r2SCAN+D3(BJ) run on C₂N₂S (space group Pbca) finished: a = 6.563 Å, unit-cell parameter b = 12.25 Å, lattice constant c = 8.427 Å, mass density = 1.649 g/cm3, average nearest-neighbour interatomic distance = 1.264 Å, shortest N–X distance (X in the first shell) = 1.157 Å; vs measured: a = 6.87, b = 12.84, c = 8.56 Å (diffraction, on the paper's own axes)
hybrid DFT (HSE06) run on β-manganese pyrovanadate, (001) in-plane biaxial strain of -1.6% finished: a = 6.649 Å, unit-cell parameter b = 8.585 Å, lattice constant c = 5.005 Å, mass density = 3.864 g/cm3, average nearest-neighbour interatomic distance = 1.770 Å, shortest Mn–X distance (X in the first shell) = 2.104 Å; vs measured: Mn2V2O7 (beta, monoclinic, C2/m): a = 6.713, b = 8.725, c = 4.969 Å (diffraction, on the paper's own axes); unstrained Mn2V2O7 (thortveitite type, C2/m): density 3.79 g/cm³ (pycnometry)